Computed values

[HSE06@PBE] w-boron nitride(11-20), film thickness 12.8 Å: calculated smallest direct gap = 5.776 eV; vs expt.: BN (hexagonal (layered), P63/mmc): smallest direct gap 6.42 eV (film, 300 K, photocurrent excitation spectroscopy)